Simulation summary

We ran PBEsol on MgAlIn₂ (I-4m2) ((001)-plane biaxial strain: +3%, cell clamped out of plane) (remark: doubtful) and found that its elastic strain energy is 12.25 meV per atom.

We ran MACE-MPA-0 (machine-learned potential) on Cr₈NiPd (Cmmm) (remark: doubtful: the cell and its end members may not have kept one structure) and found that its energy of mixing ΔE_mix (reference states: Cr₄Ni and Cr₄Pd, both in space group Fmmm) is -8.933 meV per atom.

When MoRh₂Al (I4/mmm) is calculated with optPBE-vdW, the magnetic moment is 0.04 Bohr magnetons per atom.

When Ba₂PdAuP₂ (Amm2) is calculated with PET-OMat-S (machine-learned potential), the atomic volume is 25.7 Å^3/atom.

We ran SevenNet-0 (machine-learned potential) on Sc₂RuNi (P4/mmm) and found that its softest optical mode frequency at q = 0 (negative if unstable) is 65.13 cm⁻¹.

When Rb₂NaRhI₆ (P-3m1) is calculated with PBEsol+DMFT, the largest persistent d-electron local moment in the paramagnet is 0.022 μ_B and the instantaneous d-shell moment (maximum over sites) is 1.122 μ_B.

When AlNbO₄ (aluminum niobate) (F-43m) is calculated with DD-r2SCANH, the computed min. direct gap is 9.272 eV.

When AgZrZn₂ (Amm2) is calculated with PBEsol, the resistivity ρ at 300 K is 33.6 micro-ohm cm.

We ran HISS on TaNbAsBi (Pc) and found that its computed E_gap is 0.00 eV.

We ran PET-OMat-S (machine-learned potential) on ordered In₀.₅Ga₀.₅Bi (I-42d) (remark: metallic, and in good metals electrons carry most of the heat; the lattice part leaves out scattering by electrons, so may be too high) and found that its softest optical mode frequency at q = 0 (negative if unstable) is 21.43 cm⁻¹, its κ_l,avg (300 K) is 5.302 W/(m K), its κ_L perpendicular to c at 300 K is 5.461 W/(m K), its c-axis lattice thermal conductivity at 300 K is 4.984 W/(m K) and its directionally averaged lattice thermal conductivity at 300 K without isotope scattering is 5.306 W/(m K).

When CaLaZn (Cm) is calculated with HISS+SOC, the atomic volume is 31.9 Å^3/atom.

Experiment gives Ni3Sn (P63/mmc) a volume of 12.89 Å³/atom (diffraction). We ran r2SCAN on hexagonal Ni₃Sn and found that its atomic volume is 12.5 Å^3/atom.

We ran PET-MAD-S 1.6 (machine-learned potential) on CaWF6 (P312) (on the lattice of SrWF6) (remark: without LO-TO splitting) and found that its highest optical phonon frequency at Γ is 603 cm⁻¹.

We ran HSE06 on RbAcS₂ (P6₃/mmc) and found that its atomic volume is 33.0 Å^3/atom.

When FrGaS₂ (C2/c) is calculated with r2SCAN, the hole conductivity effective mass (directional harmonic mean) is 2.432 m₀.

When ScRuNiGa (F-43m) is calculated with r2SCAN+rVV10, the E_f is -0.57 eV/atom.